DFT results

HSE06 run on SrAl2P2 (R-3m, No. 166), fixed SrIn2P2 cell finished: theoretical smallest direct gap = 1.081 eV
Tersoff (force field) run on zinc-blende Si0.5Ge0.5, biaxial ε∥ = +2.4%, (110) plane finished: volume = 22 Å³ per atom
PBEsol+SOC run on SnPbGe3Si3 (Pm, No. 6) finished: density of states within about 0.2 eV of the Fermi level = 0.072 states/eV per atom
SevenNet-l3i5 (machine-learned potential) run on BaTa2Se6 (P-31m, No. 162) (remark: without LO-TO splitting) finished: top optical phonon = 212 cm⁻¹
LAK run on Ga2BAlN3Sb (Pm) finished: density of states within about 0.2 eV of the Fermi level = 0.061 states/eV per atom
HSE06 run on ThCr2Si2-type SrCo2Si2 (I4/mmm), +1% biaxial strain in the (001) plane finished: lowest optical phonon at the zone centre (negative if imaginary) = 153.6 cm⁻¹
r²SCAN run on HfZr2 (P6/mmm) finished: volume = 23 Å³ per atom
r²SCAN run on La6Al2O (Fm-3m, No. 225), uniaxial [110] strain of -0.75% finished: theoretical band gap = 0.0 eV
r²SCAN run on CaSnS2 (P4/mmm, No. 123) (remark: without LO-TO splitting) finished: top optical phonon = 226 cm⁻¹
r²SCAN run on ZnRh2In (Fm-3m), on the lattice of LiRh2In finished: mean distance to the nearest neighbour = 2.676 Å, mean distance from the Zn site to its 8 nearest neighbours = 2.676 Å
HSE06 run on SnGe6C (P3m1, No. 156), uniaxial [0001] strain of +2.25% finished: volume = 22 Å³ per atom
PBEsol run on HfCo2Au (P4/mmm) finished: energy of formation = -0.3 eV per atom
PET-MAD-S 1.6 (machine-learned potential) run on Sc5Y3N8 (P4mm, No. 99) finished: shear modulus (Hill average) = 140.1 GPa, Young's modulus (Hill average) = 326.9 GPa, elastic constant C11 = 348.6 GPa, elastic constant C12 = 71.50 GPa, elastic constant C13 = 70.11 GPa, elastic constant C33 = 350.5 GPa
PBEsol run on BaEu4Y (P4/mmm, No. 123) finished: bulk modulus = 17 GPa
r²SCAN run on HfZrN2O (I4mm, No. 107) finished: lattice constant a = 3.996 Å, lattice constant c = 10.95 Å, density = 5.961 g/cm³, mean distance to the nearest neighbour = 2.023 Å, shortest distance from Hf to its first shell of neighbours = 1.937 Å, longest distance from Hf to its first shell of neighbours = 2.138 Å
LDA run on Ag3RbS2 (P-4m2, No. 115), under an applied pressure of 0.5 GPa (remark: without LO-TO splitting) finished: top optical phonon = 281 cm⁻¹
HSE06 run on IrZn2 (Fm-3m, No. 225) (remark: doubtful: it includes the strain energy of another functional's geometry) finished: energy of formation = 0.1 eV per atom
HISS run on PdInNiSn2 (P3m1, No. 156) finished: volume = 19 Å³ per atom
HSE06 run on TiPtCoAl (F-43m, No. 216) (remark: not the ground state) finished: energy of formation = -1.1 eV per atom
HSE06 run on CoZn3Te4 (P-42m, No. 111) finished: theoretical band gap = 2.2 eV
HSE06 run on Na2SnZrSe2S2 (P2/m, No. 10) finished: energy of formation = -1.2 eV per atom
MACE-MPA-0 (machine-learned potential) run on Sc3Pt2Al (Immm, No. 71), (001) biaxial strain, ε∥ = -3%, ε⊥ = 0 finished: energy relative to the unstrained cell = 28.12 meV/atom, mean in-plane stress, positive in tension = -8.467 GPa
PET-MAD-S 1.6+D3(BJ) (machine-learned potential) run on C2HgN2S2 (P21/c, No. 14) finished: volume = 19 Å³ per atom [measured: C2HgN2S2 (C2/m): volume 20.12 Å³/atom (diffraction)]
r2SCAN+D3(BJ)-ATM run on YSeO3F (P21/m), -0.75% uniaxial strain along [100] finished: energy relative to the unstrained cell = 0.466 meV/atom, uniaxial stress, positive in tension = -1.199 GPa